Computed values

Al2 Mg1 N4 Si1 (No. 121); r2SCAN+rVV10; atomic volume: 10 Å3/atom
La2Au3Al4Ge (P4mm); r2SCAN; atomic volume: 21 Å3/atom
O4 Ta1 Tl3 (No. 173); r2SCANh; atomic volume: 25 Å3/atom
Al2 Ni1 (No. 139); r2SCAN; atomic volume: 15 Å3/atom
Cs1 F6 La1 Sr1 (No. 107); PBE0; atomic volume: 19 Å3/atom
chalcopyrite CGSe; r2SCAN+rVV10; atomic volume: 22 Å3/atom [experiment: volume = 21.76 Å³/atom (293 K, diffraction)]
Ag1 Au1 Te1 (No. 14); r2SCAN; atomic volume: 25 Å3/atom
AuSbS (Pca21); r2SCAN+D4; atomic volume: 25 Å3/atom
B2 Hf1 Nb1 (No. 38); r2SCAN; atomic volume: 12 Å3/atom
O7 S1 Te2 (No. 31); r2SCAN+rVV10; atomic volume: 14 Å3/atom [experiment: volume = 14.33 Å³/atom (diffraction)]
Ge1 Zr2 (No. 189); r2SCAN; atomic volume: 20 Å3/atom
Nb3 O1 (No. 167); r2SCANh; atomic volume: 15 Å3/atom